Crystal & Space group & Case & observed & Method & Remark & Result \\
\hline
BaTl2Te4 & P4/nbm & - & - & DFT (PBEsol) & - & shear modulus (Hill average) 8.18 GPa; Young's modulus (Hill average) 21.71 GPa; elastic constant C11 35.28 GPa; elastic constant C12 14.72 GPa; elastic constant C13 12.22 GPa; elastic constant C33 39.12 GPa \\
hexagonal Ti4AgSiN2 & P-6m2, No. 187 & - & - & PET-OMat-S (machine-learned potential) & - & lowest optical phonon at the zone centre (negative if imaginary) 74.28 cm⁻¹ \\
orthorhombic gallium(III) oxide & Pbcn, No. 60 & [001] axis strained uniaxially by +2% & - & MACE-MPA-0 (machine-learned potential) & - & lowest optical phonon at the zone centre (negative if imaginary) 124.0 cm⁻¹ \\
3R-WS2 & R3m & -2.4% uniaxial strain along [1-100], other dimensions held & WS2 (P63/mmc): highest zone-centre phonon 438 cm⁻¹ (at 300 K, by infrared reflectance, on a pressed pellet) & optB88-vdW & without LO-TO splitting & highest zone-center phonon frequency 431 cm⁻¹ \\
orthorhombic strontium yttrium gold selenide (SrYAuSe3) & Cmcm, No. 63 & - & - & DFT (r2SCAN) & - & formation energy -1.7 eV per atom \\
cubic sodium gold chloride (Na4AuCl3) & Pm-3m, No. 221 & - & - & DFT (PBEsol) & - & calculated smallest direct gap 3.458 eV \\
monoclinic In2GaAsSb2 & Cm, No. 8 & - & - & WC & - & density of states within about 0.2 eV of the Fermi level 0.406 states/eV per atom \\
weberite-type La3TaO7 & - & ε = +1% along [100], all other strain components zero & - & DFT (PBEsol) & without LO-TO splitting & highest zone-center phonon frequency 839 cm⁻¹ \\
V2Pd2C & R-3m & - & - & rMS-RPBEl & - & formation energy -0.4 eV per atom \\
inverse Heusler Mn2NiGa & F-43m, No. 216 & - & - & PBEsol+SOC & - & net magnetic moment 1.8 μB per atom \\
trigonal Ni2Ga2Al intermetallic & P-3m1, No. 164 & -1% equibiaxial strain in (0001) & - & hybrid DFT (HSE06) & - & calculated band gap 0.0 eV \\
rhombohedral lead scandium niobate & R-3, No. 148 & - & - & SevenNet-l3i5 (machine-learned potential) & - & formation energy -2.3 eV per atom \\